DFT results

At the DFT-r2SCAN level, tricalcium divanadate in R-3m, #166 shows an average volume per atom of 13 Å³/atom.

According to DFT-r2SCAN, a neutral Ga-on-Sc antisite in MgScCu2Ga2 in P-3m1 (36-atom cell, from the pure elements) has a defect formation enthalpy ΔHf of 2.3 eV.

At the HSE06+D3(BJ) level, an arsenic-on-oxygen substitution (As_{O}) in cinnabar-type mercury oxide (1 in 12) shows a computed max. energy gap near EF of 1.000 eV, a computed E_gap (HOMO-LUMO) of 1.000 eV, a net magnetic moment of the simulation cell (spin only) of 1 μB and a largest local magnetic moment (spin contribution) of 0.310 μB. Measurements on undoped HgO (Pnma) find a band gap of 1.9 eV (powder).

At the HSEsol level, Li6Be3Si2Ge in Imm2 shows a computed band gap of 0.6 eV.

According to DFT-r2SCAN, InGa₃AsSb₃ in Cm, #8 has an average volume per atom of 23 Å³/atom.

At the HISS level, LiTlHgTe₂ in C2/m, #12 shows a computed band gap of 1.5 eV.

At the DFT-HSE06 level, a neutral vacant niobium site (Va_{Nb}) (next to 7 Al, 5 Co and 4 Nb) in NbCoAl in Amm2, #38 (36-atom cell) shows a density of states within about 0.4 eV of the Fermi energy of 0.565 states/eV per atom.

According to DFT-HSE06, ScHf₃Zn₈ in P3m1, #156 has a density of states within about 0.4 eV of the Fermi energy of 0.645 states/eV per atom.

At the MACE-MPA-0+D3(BJ) (machine-learned potential) level, a nanosheet of HfPt₄S₄Se₆ in Cm, #8 (1 layer) shows a formation energy per atom of -0.4 eV atom⁻¹.

According to PBEsol+D3(BJ), Ba2CdSb2 in Ibam (remark: doubtful: it includes the strain energy of another functional's geometry) has a formation energy per atom of -0.8 eV atom⁻¹.

According to DFT-HSE06, a (110) slab of Pd₄NiIn₅ in P4/mmm, #123 (4.5 Å film) has a density of states within about 0.2 eV of the Fermi energy of 0.417 states/eV per atom.

At the DFT-HSE06 level, a neutral vacant sulfur site (Va_{S}) (site 2 of 2) in CsNa₂CuS₂ in I4mm, #107 (30-atom cell, from the pure elements) (remark: doubtful: it includes the strain energy of another functional's geometry) shows a defect formation enthalpy ΔHf of 3.8 eV.

At the HISS level, BiSb₂GaTe₆ in Cm, #8 (remark: doubtful: the average over energy may be far from the value at the Fermi level itself, and can even change the other way) shows a density of states within about 0.4 eV of the Fermi energy of 0.144 states/eV per atom.

According to DFT-HSE06, a neutral gallium-on-manganese antisite (Ga_{Mn}) in Mg₂MnGaN₄ in Pmn2₁, #31 (32-atom cell, from the pure elements) (remark: doubtful: it includes the strain energy of another functional's geometry) has a defect formation enthalpy ΔHf of 1.4 eV.

According to DFT-PBEsol, a neutral Zn-on-Ba antisite in Ba2ZnWO6 in Fm-3m (30-atom cell, from the pure elements) has a defect formation enthalpy ΔHf of 5.6 eV.

At the HISS level, TiCu₃Al₂ in P6₃/mmc, #194 shows a density of states within about 0.4 eV of the Fermi energy of 0.351 states/eV per atom.

According to DFT-r2SCAN, C substituting for N (site 2 of 2) in Hf4CrN3 in P63/mmc (16.7% C) (remark: doubtful) has a net magnetic moment of the simulation cell (spin only) of 5.094 μB.

According to SCAN, Pb substituting for Sn in KSn2I5 in Fmmm (1 in 8) (remark: doubtful: it includes the strain energy of another functional's geometry) has a substitution energy E_sub of -0.7 eV.

At the HISS level, the (100) surface of Cu2ZrS3 in C2/m (9.1 Å film) (remark: doubtful: it includes the strain energy of another functional's geometry) shows an E_surf of 0.3 J/m^2.

At the DFT-HSE06 level, VNi₆Si in P4/mmm, #123 shows a bulk elastic modulus of 235 GPa.

According to DFT-r2SCAN, OsGa₂ in Fddd, #70 has a formation energy per atom of -0.2 eV atom⁻¹.

According to HSE06+D3(BJ), a neutral tin self-interstitial (Snᵢ) in ZrTiSnS₆ in P3m1, #156 (36-atom cell) has a computed max. energy gap near EF of 0.709 eV and a computed E_gap (HOMO-LUMO) of 0.000 eV.

At the DFT-HSE06 level, P substituting for Ru in RuO2 in P42/mnm (12.5% P) shows a density of states within about 0.4 eV of the Fermi energy of 0.252 states/eV per atom.

At the DFT-r2SCAN level, IrCu₂ in P-3m1, #164 shows an average volume per atom of 13 Å³/atom.

At the r²SCAN+D3(BJ)-ATM+SOC level, Ge substituting for Al in BaZn3Al4 in P4/mmm (1 in 16) (remark: doubtful: it includes the strain energy of another functional's geometry) shows a substitution energy E_sub of 0.1 eV.

At the HISS level, a (001) slab of ScGa₂AlO₆ in C2/c, #15 (5.2 Å film) shows an electron affinity of 3.4 eV.

At the HSEsol level, a (11-20) slab of TaWC₂ in P-6m2, #187 (4.4 Å film) shows a computed band gap of 0.0 eV.

According to DFT (LDA), a (001) slab of Hf₂Ir in I4/mmm, #139 (20.8 Å film) has an E_vac − EF of 4.3 eV.

According to DFT-r2SCAN, a (100) slab of FePt₄Ni₃ in I4/mmm, #139 (7.6 Å film) has an E_vac − EF of 5.1 eV.

At the DFT-PBEsol level, a lead-on-bismuth substitution (Pb_{Bi}) in K₂YBiS₄ in P2/m, #10 (1 in 4) shows a computed max. energy gap near EF of 1.923 eV and a computed E_gap (HOMO-LUMO) of 0.000 eV.

At the r²SCAN+SOC level, a (001) slab of La₂Pd₂Au₃ in C2/m, #12 (6.7 Å film) (remark: doubtful) shows a density of states within about 0.2 eV of the Fermi energy of 0.749 states/eV per atom.

At the DFT-r2SCAN level, HfPt₂Au in P4/mmm, #123 shows a computed band gap of 0.0 eV.